Ba2TiSnO6 in P4/mmm by PBEsol => volume 13.3 Å³/atom
Au5Ag in P2/m, +2.4% biaxial strain in the (001) plane, other dimensions held by PBEsol => density of states within about 0.2 eV of the Fermi level 0.255 states/eV per atom, mean in-plane stress, positive in tension 8.298 GPa
GaNaTe2 in I4/mcm, #140, on the lattice of NaInTe2 by PBEsol => mean distance to the nearest neighbour 2.892 Å, mean distance from the Ga site to its 4 nearest neighbours 2.680 Å
wurtzite aluminum antimonide, -0.5% biaxial strain in the (11-20) plane by PET-OMat-S (machine-learned potential) => volume 30.0 Å³/atom; vs experimental value: unstrained AlSb (F-43m): volume 28.86 Å³/atom (diffraction)
Ge3Hf3N8 in R3 by LDA => mean electron mass 0.32 m_e
ordered Mg0.2Zn0.8O in R-3m, #166 by MACE-MPA-0 (machine-learned potential) => energy of formation -1.71 eV/atom
CoCuSc2V2 in P4/mmm, #123 by vdW-DF-cx => density of states within about 0.2 eV of the Fermi level 0.802 states/eV per atom, spin polarisation near the Fermi level 1.00 %, largest spin moment on one atom 0.597 μB
titanium mononitride (TiN), +1% uniaxial strain along [001], other dimensions held by PBE => density of states within about 0.2 eV of the Fermi level 0.402 states/eV per atom, mean Fermi velocity 7.307 10⁵ m/s
1T-niobium ditelluride in P-3m1, #164 by vdW-DF-C09 (remark: without LO-TO splitting) => top optical phonon 263 cm-1; vs experimental value: NbTe2 (monoclinic distorted 1T, C2/m): highest zone-centre phonon 254.1 cm⁻¹ (Raman spectroscopy)
CdZn3S2Te2 in Cmm2, -2% biaxial strain in the (010) plane by Stillinger-Weber (force field) => volume 24.7 Å³/atom
ClKPTi in R3m, #160, on the lattice of KTiPBr by LDA => computed band gap 0.00 eV
O8Ti2VW in Cmmm, #65 by r2SCAN (remark: not the ground state) => density 5.952 g/cm³, mean distance to the nearest neighbour 1.930 Å, lattice constant a 6.523 Å, lattice constant b 6.603 Å, lattice constant c 5.939 Å, mean distance from the Ti site to its 6 nearest neighbours 1.972 Å